rhombohedral BaTiO<sub>3</sub> [R3m, #160], rubidium substitutional on barium, 1-in-7 doping, with -1% equibiaxial strain parallel to (0001)
functional: DFT-PBE
theoretical max. energy gap near E<sub>F</sub>: 2.520 eV
theoretical E<sub>gap</sub> (HOMO-LUMO): 0.000 eV
experiment: undoped BaTiO3 (tetragonal perovskite): band gap 3.2 eV (approximate value)

BiSbSeTe2 [R3m]
functional: PBE+D3(BJ)
unit-cell edge length a: 4.244 Å
unit-cell edge length c: 29.53 Å
ρ: 7.191 g cm⁻³
average nearest-neighbor distance: 3.017 Å
average spacing between adjacent layers: 9.842 Å

monoclinic aluminum gallium oxide Al<sub>3</sub>GaO<sub>6</sub> [Cm, #8]
functional: MACE-MPA-0 (machine-learned potential)
volume per atom: 10 Å3/atom

hexagonal H3 Lu1 O3 [P6<sub>3</sub>, #173]
functional: DFT-PBEsol
unit-cell edge length a: 6.147 Å
unit-cell edge length c: 3.420 Å

2H-WSe2 [P63/mmc], Bi substituting for W, 1 in 8
functional: PBE+D3(BJ)
unit-cell edge length a: 3.379 Å
unit-cell edge length c: 12.64 Å
mean dopant-site bond length (CN = 6): 2.754 Å
relative change in mean atomic volume: 5.099 %

tetragonal SrTiO<sub>3</sub>
functional: MACE-MPA-0 (machine-learned potential)
volume per atom: 12 Å3/atom
experiment: volume 11.84 Å³/atom (diffraction)

monoclinic Pt<sub>12</sub>Pd<sub>2</sub>Au intermetallic [C2/m, #12]
functional: DFT-PBEsol
remark: doubtful: it includes the strain energy of another functional's geometry
E<sub>f</sub>: 0.0 eV per atom

rhombohedral scandium aluminum gallium nitride Sc<sub>8</sub>AlGaN<sub>10</sub> [R-3m, #166]
functional: DFT-PBE
volume per atom: 11 Å3/atom

trigonal FeCoNi intermetallic [P3m1, #156], (11-20) surface, 5.0 Å thick
functional: PW91
DOS within ~0.2 eV of E<sub>F</sub>: 1.223 states/eV per atom
degree of spin polarisation around E<sub>F</sub>: -72.15 %
highest spin magnetic moment among all atomic sites: 3.061 Bohr magnetons

Ag3In [C2/m], Pb substituting for In, 25% Pb
functional: r2SCAN+D3(BJ)
DOS within ~0.4 eV of E<sub>F</sub>: 0.278 states/eV per atom

tetragonal zinc manganese selenide ZnMn<sub>2</sub>Se<sub>4</sub> [I4<sub>1</sub>/amd, #141], magnesium substitutional on zinc, 1 out of 4
functional: DFT-PBE
ΔE<sub>sub</sub>: -0.9 eV

rhombohedral scandium gallium nitride Sc<sub>3</sub>GaN<sub>4</sub> [R-3m, #166], germanium substitutional on gallium, 1 out of 4
functional: DFT-PBE
ΔE<sub>sub</sub>: 1.0 eV

monoclinic Na2 O6 Sb1 Ta1 [P2<sub>1</sub>/c, #14]
functional: DFT-PBE
ρ: 6.175 g cm⁻³
average nearest-neighbor distance: 2.075 Å
unit-cell edge length a: 5.499 Å
unit cell dimension b: 5.558 Å
unit-cell edge length c: 9.563 Å
conventional unit-cell parameter β: 125.1 °

rhombohedral magnesium cadmium zinc sulfide MgCdZn<sub>3</sub>S<sub>5</sub> [R3m, #160]
functional: PET-OMat-S (machine-learned potential)
wavenumber of the lowest-lying optical phonon at the Brillouin zone centre (negative if imaginary): 37.65 cm^-1

Ga6P2NAs3 [P31m]
functional: PET-OMat-S (machine-learned potential)
bulk modulus K: 74 GPa

PdTa2S3Se3 [Cm], sheet, 2 layers
functional: vdW-DF2
theoretical band gap: 0.0 eV

Mg3CdO4 [P-43m]
functional: DFT-PBEsol
directionally averaged hole effective mass (harmonic mean): 1.473 m_e
G<sub>Hill</sub>: 37.13 GPa
VRH Young's modulus: 100.7 GPa
largest normal-mode wavenumber at the simulation cell's Brillouin-zone center: 521.3 cm^-1
ΔH<sub>mix</sub> relative to CdO (F-43m) and MgO (F-43m): 1.754 meV atom⁻¹
isotropic Poisson ratio (VRH): 0.356

rhombohedral C1 N1 Zr2(11-20) slab [R-3m, #166], 4.9 Å thick
functional: DFT-PBEsol
work function Φ: 3.2 eV

rhombohedral La1 N3 O6 [R3m, #160]
functional: HSEsol
theoretical max. energy gap near E<sub>F</sub>: 4.077 eV
theoretical E<sub>gap</sub> (HOMO-LUMO): 4.077 eV

monoclinic Cd5 S1 Te4 [Cm, #8], iodine substitutional on tellurium (site 2 of 4), 1 out of 12
functional: DFT-HSE06
theoretical max. energy gap near E<sub>F</sub>: 1.077 eV
theoretical E<sub>gap</sub> (HOMO-LUMO): 0.000 eV

tetragonal tantalum nitride TaN [I4<sub>1</sub>md, #109]
functional: DFT-PBE
volume per atom: 11 Å3/atom
experiment: TaN (P6/mmm): volume 11.28 Å³/atom (diffraction)

Co3Ni3P2As4 [Cm]
functional: DFT-PBEsol
DOS within ~0.4 eV of E<sub>F</sub>: 0.462 states/eV per atom

B1 Br2 N1 Y2, phosphorus substitutional on nitrogen in a sheet, 1 out of 4
functional: PW91
remark: doubtful: it includes the strain energy of another functional's geometry
ΔE<sub>sub</sub>: 1.0 eV

rhombohedral cadmium manganese selenide CdMnSe<sub>2</sub> [R3m, #160]
functional: PW91
remark: doubtful: it includes the strain energy of another functional's geometry
E<sub>f</sub>: -0.5 eV per atom

delta′-LiAl3 [Pm-3m]
functional: DFT-PBEsol
unit-cell edge length a: 4.001 Å
ρ: 2.278 g cm⁻³
average nearest-neighbor distance: 2.829 Å
minimum distance between any two atoms: 2.829 Å
experiment: a = 4.01 Å (δ' (L12))

monoclinic magnesium titanium oxide MgTiO<sub>3</sub> [C2/m, #12]
functional: DFT-PBEsol
bulk modulus K: 159 GPa
experiment: MgTiO3 (R-3): bulk modulus 161 GPa (single crystal, high-pressure single-crystal X-ray diffraction)

tetragonal Nb1 O10 P2 Ta1 [P4mm, #99]
functional: DFT-PBEsol
ρ: 4.919 g cm⁻³
average nearest-neighbor distance: 1.612 Å
unit-cell edge length a: 6.459 Å
unit-cell edge length c: 4.012 Å
average distance d<sub>avg</sub> from Ta to the 6 nearest atoms: 1.989 Å
average distance d<sub>avg</sub> from Nb to the 6 nearest atoms: 1.989 Å

tetragonal hafnium oxide HfO<sub>2</sub>(1 0 0) slab [P4<sub>2</sub>/nmc, #137], 8.9 Å thick
functional: rev-vdW-DF2
conduction band minimum below the vacuum level: 2.1 eV
experiment: HfO2 (phase not stated): electron affinity 2.7 eV

orthorhombic Ge1 Si5(0 1 0) slab [Imm2, #44], 11.6-Å-thick slab passivated with hydrogen
functional: DFT-PBEsol
conduction band minimum below the vacuum level: 3.7 eV

Ge1 S6 Se2 Si1 Sn2, 2D sheet
functional: DFT-PBE
average nearest-neighbor distance: 2.442 Å
separation of the outermost nuclei along the surface normal: 3.134 Å
unit-cell edge length a: 7.172 Å
unit cell dimension b: 7.173 Å
average distance d<sub>avg</sub> from Se to the 3 nearest atoms: 2.600 Å
average distance d<sub>avg</sub> from S to the 3 nearest atoms: 2.506 Å

rhombohedral indium gallium telluride InGaTe<sub>2</sub> [R-3m, #166], magnesium substitutional on indium, 1 out of 7
functional: DFT-r2SCAN
unit-cell edge length a: 4.295 Å
unit-cell edge length c: 20.75 Å
mean dopant-site bond length (CN = 6): 2.984 Å
relative change in mean atomic volume: -0.789 %

orthorhombic PtSi [Pnma, #62], neutral silicon-on-platinum antisite, Pt-rich limit, 32-atom supercell
functional: DFT-r2SCAN
remark: doubtful: it includes the strain energy of another functional's geometry
formation energy E<sub>f</sub>: 4.9 eV